Simulation summary

compound & space group & case & method & remark & result & experimental value \\
\hline
BaSb2O6 & P-31m & -0.8% biaxial strain in the (0001) plane & PBE & - & theoretical E_g 3.16 eV & - \\
aluminium orthophosphate & #62 & - & LDA & - & CBM effective mass 0.48 m_e & - \\
orthorhombic lithium selenoindate & - & under biaxial strain of -3% in the (010) plane & PBEsol & without LO-TO splitting & highest-frequency Γ mode without LO–TO splitting 369 cm^-1 & - \\
WMoS2Se2 & #6 & -4.5% biaxial strain in (001), no Poisson relaxation & LDA & - & theoretical minimum direct band gap 1.102 eV & WMoS2Se2 (alloy, P63/mmc): optical gap 1.74 eV (nanostructure, UV-Vis absorbance) \\